| crystal | space group | case | method | remark | atomic volume [A^3/atom] | measured |
|---|---|---|---|---|---|---|
| niobium tungsten sulfide NbWS<sub>4</sub> | Amm2 | - | GFN1-xTB (tight binding) | doubtful: it relaxed to a cell whose proportions differ from the given one's by over 8% | 16 | - |
| tin oxide SnO<sub>2</sub> | Ima2 | - | r2SCAN meta-GGA | - | 26 | SnO2 (P42/mnm): volume = 11.92 Å³/atom (diffraction) |
| LaCl<sub>2</sub>Br | R-3m | - | HSE06+D3 | - | 28 | - |
| Cd4SSe3 | Pm | - | Stillinger-Weber (force field) | - | 27 | - |
| hafnium vanadium phosphide HfV<sub>3</sub>P<sub>2</sub> | I4mm | - | WC | - | 14 | - |
| CdIn2SiAs2P2 | Fmm2 | - | r2SCAN+rVV10 | - | 24 | - |
| GeS | R-3m | - | r2SCAN+rVV10 | - | 21 | GeS (Pnma): volume = 20.48 Å³/atom (diffraction) |
| MgZn2S3 | P3m1 | +1% biaxial strain in the (0001) plane | PET-OMat-S (machine-learned potential) | - | 21 | - |
| barium lanthanum oxide Ba<sub>3</sub>LaO<sub>4</sub> | C2/m | (001)-plane biaxial strain: -3% | HSE06 hybrid DFT | - | 19 | - |
| lead tin sulfide Pb<sub>2</sub>SnS<sub>3</sub> | Immm | (010)-plane biaxial strain: +1.5% | HSE12s | - | 27 | - |
| ordered YSi<sub>0.5</sub>Ge<sub>0.5</sub> | Amm2 | - | HSE06 hybrid DFT | - | 22 | - |
| intermetallic Ni<sub>2</sub>GaZn | P6<sub>3</sub>/mmc | - | DFT (PBEsol) | - | 13 | - |